DFT results

| formula | space group | system | method | result | experiment |
|---|---|---|---|---|---|
| IrRhGe$_{4}$ | Fddd, No. 70 | - | PBEsol | lattice constant a 8.272 Å; lattice constant b 8.344 Å; lattice constant c 11.82 Å | - |
| D019 WIr$_{3}$ | P6$_{3}$/mmc, No. 194 | - | r2SCAN | lattice constant a 5.520 Å; lattice constant c 4.405 Å | a = 5.499, c = 4.394 Å (powder, time-of-flight neutron diffraction) |
| TaMo2ReSe8 | Pmm2 | indium substituting for molybdenum (site 2 of 2), 1 in every 4 substituted | r2SCAN+rVV10 | lattice constant a 3.384 Å; lattice constant b 12.85 Å; lattice constant c 5.951 Å; mean distance from the doped site to its 6 nearest neighbours 2.677 Å; change in volume per atom 4.566 % | - |
| SrAsH | P2$_{1}$/m, No. 11 | - | HSE06 | lattice constant a 4.375 Å; lattice constant b 4.787 Å; lattice constant c 6.473 Å; density 4.042 g/cm³; mean distance to the nearest neighbour 1.942 Å; β of the conventional cell 97.58 ° | - |